Calculated properties

crystal; space group; system; lab value; theory; remark; result
ilmenite CoMnO3; -; -; a = 4.933, c = 13.71 Å (ilmenite, 298 K); PBEsol; -; "lattice constant a 4.813 Å; lattice constant c 13.65 Å; density 5.889 g/cm³; mean distance to the nearest neighbour 1.872 Å; shortest distance from O to its first shell of neighbours 1.858 Å; longest distance from O to its first shell of neighbours 2.112 Å"
hexagonal cesium magnesium bromide CsMgBr3; P6_3/mmc; -; -; r2SCAN; -; electron effective mass 0.32 electron masses
orthorhombic gallium chloride GaCl2; Pnna; +3% biaxial strain in the (001) plane; -; PBE; doubtful; hole mass (harmonic mean over directions) 1.800 m_e
cubic K3Bi; -; -; K3Bi (P63/mmc): volume 45.17 Å³/atom (diffraction); PET-MAD-S 1.6 (machine-learned potential); -; volume 39 Å³ per atom